First-principles data

At the BLYP level, the neutral point defect Li_i in NbTaO5 (space group No. 6) (periodic cell with 28 atoms) shows a calculated widest DOS gap near the Fermi level E_F of 1.984 eV and a calculated occupied-unoccupied gap of 0.000 eV.

According to GGA-PBEsol, the point defect Nb_Ti in TiZrHf2O8 (space group No. 111) (1 of 4 replaced) has a net spin magnetisation per cell of 1 Bohr magnetons and a maximum local spin moment of 0.389 Bohr magnetons.

According to HISS, SrBaSbCl (space group No. 160) has a calculated energy gap of 1.79 eV.

According to WC, Mg2GeSe4 (space group No. 121) has an effective mass of electrons of 0.74 mₑ.

At the MVS level, a sheet of β-diarsenic tritelluride (space group No. 166) (thickness of 2 layers) shows a VBM depth below vacuum of 4.82 eV.

According to sX-LDA, the (100) surface of Pt4ZnAl3 (space group I4/mmm) (10.0 Å film) (remark: doubtful) has a density of states within about 0.2 eV of the Fermi energy of 0.297 states/eV per atom.

According to PET-OMat-S (machine-learned potential), a neutral In-on-Zr antisite (14-fold site) in Zr6MnIn2 (space group P-62m) (27-atom cell, from the pure elements) has a defect formation enthalpy ΔH_f of 0.17 eV.

According to HSE06 hybrid DFT, the Ga2In2STe5 (010) surface (space group No. 8) (6.2 Å thick) (remark: doubtful: the cells may differ in a second way, such as a distortion that only some of them made, so their differences needn't come from the stated change) has a VBM depth below vacuum of 5.79 eV.

At the GGA-PBEsol level, D022 Pd3V (space group No. 139) (remark: not the ground state) shows a V/N of 14.0 Å^3/atom. In experiments on it, the volume is 14.34 Å³/atom (diffraction).

According to PBEsol+D3(BJ), the BiPbCsCl6 (11-20) surface (space group No. 149) (14.6 Å thick) (remark: doubtful: it includes the strain energy of another functional's geometry) has a surface energy γ of 0.25 J/m2.

According to DFT-LDA, the (100) surface of ZrMo4 (space group I4/m) (14.3 Å film) has a density of states within about 0.2 eV of the Fermi energy of 0.823 states/eV per atom.

According to SOGGA, the (100) surface of Fr2TaOCl5 (space group I4mm) (7.1 Å film) has a VBM depth below vacuum of 6.54 eV.

At the MVS level, the Ir4LaGe6 (001) surface (space group No. 121) (8.9 Å thick) shows a work function φ of 4.83 eV.

According to HSE06 hybrid DFT, the cesium tetrafluoroarsenite (100) surface (space group No. 5) (19.0 Å thick) has a calculated energy gap of 6.20 eV.

At the r2SCAN+D3(BJ) level, a neutral N vacancy (site 2 of 2) in Sc10Ge4N3 (space group I4/mmm) (34-atom cell, from the pure elements) shows a defect formation enthalpy ΔH_f of 4.84 eV.

According to GGA-PBEsol, AgMg7Si4 (space group No. 8) (well-separated dopants) has a density of states within about 0.4 eV of the Fermi energy of 0.278 states/eV per atom.

According to HSE06 hybrid DFT, the neutral point defect v_Mg in Pt6Mg2B (space group No. 225) (36-atom supercell, elemental reference states) (remark: doubtful: it includes the strain energy of another functional's geometry) has a defect formation enthalpy ΔH_f of 4.13 eV.

At the PBEsol+DMFT level, Ni4BaO8 (space group No. 166) shows a largest long-lived d-shell local moment in the paramagnetic state of 1.590 Bohr magnetons and a largest instantaneous d-shell magnetic moment of 1.713 Bohr magnetons.

At the GGA-PBEsol level, a (110) film of PtLaAs (≈7-Å-thick layer, indices in the ordered crystal's lattice basis) shows a unit cell dimension a of 5.933 Å, a b-axis length of 15.06 Å, a mean nearest-neighbor separation of 2.651 Å and a geometric thickness (center to center of the outermost atoms) of 6.192 Å.

At the GGA-PBEsol level, the (10-10) surface of Mg3La3PdAu2 (space group P-62m) (20.1 Å film) shows a calculated energy gap of 0.00 eV.

At the r2SCAN+D4 level, the CuK4RbSb2 (10-10) surface (space group No. 166) (8.5 Å thick) shows a work function φ of 2.42 eV.

According to HSE06+D3(BJ), the neutral point defect v_Hf (site 2 of 4) in Hf4SSe3Te4 (space group No. 6) (24-atom supercell, elemental reference states) (remark: doubtful: it includes the strain energy of another functional's geometry) has a defect formation enthalpy ΔH_f of 5.80 eV.

According to N12, the neutral point defect v_Ca in PdY2Ca (space group No. 123) (periodic cell with 32 atoms) has a density of states within about 0.4 eV of the Fermi energy of 1.129 states/eV per atom.

According to GGA-PBEsol, the neutral point defect v_Cu (13-fold site) in Cu2Ti3Hf (space group No. 99) (periodic cell with 24 atoms) has a density of states within about 0.4 eV of the Fermi energy of 0.770 states/eV per atom.

According to DFT-LDA, Al3Ni2IrY3 (space group No. 189) (remark: doubtful: it includes the strain energy of another functional's geometry) has a ΔH_f of -0.68 eV/atom.

At the MACE-MPA-0 (machine-learned potential) level, the AlCo3Mn2 (010) surface (space group No. 65) (11.9 Å thick) shows a surface energy γ of 2.20 J/m2.

At the optB88-vdW level, a (100) film of Al4Cu2Co (≈12-Å-thick layer, indices in the ordered crystal's lattice basis) shows a density of states within about 0.2 eV of the Fermi energy of 0.507 states/eV per atom.

At the GGA-PBEsol level, the Pb2CaTe3 (010) surface (space group No. 71) (12.8 Å thick) shows a calculated energy gap of 1.29 eV.

According to DFT-LDA, the CuPdHf (110) surface (space group No. 107) (9.5 Å thick) has a density of states within about 0.2 eV of the Fermi energy of 0.498 states/eV per atom.

According to HLE17, Al5Sb3Se3 (space group No. 25) has a calculated widest DOS gap near the Fermi level E_F of 1.451 eV and a calculated occupied-unoccupied gap of 1.451 eV.

According to GGA-PBEsol, the ZnY5 (110) surface (space group No. 123) (5.0 Å thick) has a mean nearest-neighbor separation of 3.109 Å, an extent of the slab's atomic coordinates along the surface normal of 2.333 Å and a shortest interatomic contact of 2.883 Å.

At the HSE06 hybrid DFT level, a neutral Cs vacancy in CsH2N (space group P1) (52-atom cell, from the pure elements) (remark: doubtful: it includes the strain energy of another functional's geometry) shows a defect formation enthalpy ΔH_f of 3.03 eV.